Simulation summary

trigonal AcBiTiO6 (P-31c, No. 163) by r2SCAN with spin–orbit coupling => valence-band spin-splitting energy 0.00 meV, valence-band spin-splitting coefficient α 0.00 eV Å, CB spin splitting 0.00 meV, k-linear conduction-band spin-splitting coefficient 0.00 eV Å
rhombohedral BaGe(BO3)2 (R-3, No. 148) by r²SCAN => splitting of the top two valence bands 0.08 eV
LiVN2 (I-42d) by r2SCAN with spin–orbit coupling => valence-band spin-splitting energy 4 meV, CB spin splitting 0.00 meV
La2Co4GaAl (P-3m1) by r²SCAN => ε2 at 0.5 eV excluding the intraband (Drude) term 36, ε2 at 0.75 eV excluding the intraband (Drude) term 38, ε2 at 1 eV excluding the intraband (Drude) term 34, ε2 at 1.25 eV excluding the intraband (Drude) term 35, ε2 at 1.5 eV excluding the intraband (Drude) term 24, ε2 at 2 eV excluding the intraband (Drude) term 16
trigonal ZrTaTe4 (P-3m1, No. 164) by r2SCAN+rVV10 => n(Zr 4d) per atom summed over filled states 3.0, centroid of the occupied Zr 4d PDOS (EF = 0) -2.82 eV, n(Ta 5d) per atom summed over filled states 4.0, centroid of the occupied Ta 5d PDOS (EF = 0) -2.87 eV, n(Te 5s) per atom summed over filled states 1.8, centroid of the occupied Te 5s PDOS (EF = 0) -11.45 eV
monoclinic Ca2YScTe4 (P2/m, No. 10) by r2SCAN+rVV10 (remark: metallic, and in good metals electrons carry most of the heat) => Pugh's ductility index (B/G) 1.65, longitudinal elastic wave velocity (vl) 4.33 km/s, transverse elastic wave velocity vt 2.51 km/s, Debye sound velocity vD 2.78 km/s, Debye temperature 269 K, lower limit of lattice thermal conductivity 0.55 W/m·K
orthorhombic Tl2CuCoO4 (Fddd, No. 70) by r2SCAN+U+rVV10 => volume 19 Å³/atom
CaPdCuZn (R3m) by r²SCAN => calcium electric field gradient (Vzz) -3.17 ×10²¹ V/m², electric field gradient asymmetry η at the calcium nucleus 0.00, magnitude of e²qQ/h at the Ca site 3.13 MHz, highest Ca NQR frequency 0.670 MHz, palladium electric field gradient (Vzz) 8.24 ×10²¹ V/m², electric field gradient asymmetry η at the palladium nucleus 0.00
Cs2SO4 (Pnma) by r²SCAN => sulfur electric field gradient (Vzz) -0.40 ×10²¹ V/m², electric field gradient asymmetry η at the sulfur nucleus 0.43, magnitude of e²qQ/h at the S site 0.670 MHz, highest S NQR frequency 0.345 MHz; vs measured: field gradient asymmetry = 0.4 (for S, give or take 0.1, by solid-state NMR), quadrupole coupling = 0.813 MHz (for S, give or take 0.05, for ³³S, by solid-state NMR)
cubic PrCd (Pm-3m, No. 221) by r²SCAN => shortest Pr–Cd bond length 3.35 Å
tetragonal Ru2ZnAl3 (P4/mmm, No. 123) by r²SCAN => reflectivity for light of wavelength 450 nm 44 %, reflectivity for light of wavelength 550 nm 49 %, reflectivity for light of wavelength 633 nm 53 %, reflectivity for light of wavelength 650 nm 52 %
orthorhombic Pd4Ga (Fdd2, No. 43) by r²SCAN => ε2 at 3 eV excluding the intraband (Drude) term 11, ε2 at 5 eV excluding the intraband (Drude) term 6.1